Calculated properties

| compound | symmetry | functional | PBEsol volume at 300 K including vibrational effects [A^3/atom] | experiment |
|---|---|---|---|---|
| SnZr₂Sb₃ | P4̄m2 | PBEsol, at 300 K with vibrations | 23.69 | - |
| Al₂NiY | Cmcm | PBEsol, at 300 K with vibrations | 17.53 | - |
| BeB2C2 | Pmmn | PBEsol, at 300 K with vibrations | 7.80 | - |
| Zr₅SiSb₃ | P6₃/mcm | PBEsol, at 300 K with vibrations | 20.52 | - |
| Yb2Ag7 | Cmcm | PBEsol, at 300 K with vibrations | 19.75 | - |
| HgBaNa₂Sb₂ | P3m1 | PBEsol, at 300 K with vibrations | 29.55 | - |
| thorite (ThSiO₄) | - | PBEsol, at 300 K with vibrations | 13.42 | volume = 13.39 Å³/atom (diffraction) |
| Ti2BC | R-3m | PBEsol, at 300 K with vibrations | 10.58 | - |
| Hf2BN | R-3m | PBEsol, at 300 K with vibrations | 12.28 | - |
| Co₂SmB₂ | I4/mmm | PBEsol, at 300 K with vibrations | 12.07 | - |
| OsZrP | P6̄2m | PBEsol, at 300 K with vibrations | 15.21 | - |